Simulation summary

AuNa$_{4}$IBrCl (space group P2/m, monoclinic) ([001] axis strained by +1.6%, remaining dimensions unchanged) was studied in PBE0, where its calculated band gap equals 3.50 eV.
Within DFT (PBEsol), TlMgO$_{6}$I (space group P312, trigonal) is found to have a calculated band gap of 0.32 eV.
AgKN$_{2}$S$_{6}$ (space group R3m, rhombohedral) was studied in HSE06 hybrid DFT, where its calculated band gap equals 0.00 eV.
H$_{2}$HgNCl (space group Pmma, orthorhombic) (under uniaxial strain of +0.5% in the [010] direction) was studied in r2SCAN+rVV10, where its calculated band gap equals 2.85 eV.
Within LC-ωPBE, ZnSe (space group R3m, rhombohedral) is found to have a calculated band gap of 7.22 eV. Experimentally, ZnSe (phase not stated) has a band gap of 2.8 eV (77 K).
Within HSE12s, BiTi$_{2}$NaO$_{6}$ (space group R3, rhombohedral) is found to have a calculated band gap of 4.21 eV. In experiments on Bi0.5Na0.5TiO3 (rhombohedral perovskite, R3c), the band gap is 3.3 eV.
Hf2TiSe3Te3 (space group P3m1) (at 2 GPa) was studied in HSE06+D3(BJ), where its calculated band gap equals 0.00 eV.
Ga$_{4}$InP$_{2}$As$_{3}$ (space group R3m, rhombohedral) (under 1 GPa) was studied in HSE06 hybrid DFT, where its calculated band gap equals 1.50 eV.
Within HSE06 hybrid DFT, baddeleyite-type NbNO (space group P2$_{1}$/c, monoclinic) ((010) in-plane biaxial strain of +1.5%) is found to have a calculated band gap of 2.95 eV. Experimentally, NbNO (P21/c) has a band gap of 2.1 eV (film).
HfGe (space group Fm$\bar{3}$m, cubic) was studied in rMS-RPBEl, where its calculated band gap equals 0.00 eV. In experiments on HfGe (Pnma), the band gap is 0 eV (metallic, no gap).
rhombohedral LaAlO3 (space group R-3c) (-1.6% uniaxial strain along [0001]) was studied in rSCAN, where its calculated band gap equals 4.37 eV. Measurements on unstrained LaAlO3 (perovskite, R-3c) find a band gap of 5.6 eV.
Y$_{2}$AsN (space group P4/mmm, tetragonal) (under 10 GPa) was studied in DFT-LDA, where its calculated band gap equals 0.00 eV.
PdCsO$_{6}$Cl (space group P312, trigonal) was studied in MN12-L, where its calculated band gap equals 2.82 eV.
GaAuPdCa (space group R3m, rhombohedral) was studied in WC, where its calculated band gap equals 0.00 eV.
Within B3LYP, cuprite Cu$_{2}$O (under uniaxial strain of +1.5% in the [110] direction) is found to have a calculated band gap of 2.50 eV. As measured, unstrained Cu2O (Pn-3m) has a band gap of 2.1 eV (direct).
Within HSE06 hybrid DFT, HgBe$_{2}$SSe$_{2}$ (space group Cmc2$_{1}$, orthorhombic) is found to have a calculated band gap of 2.81 eV.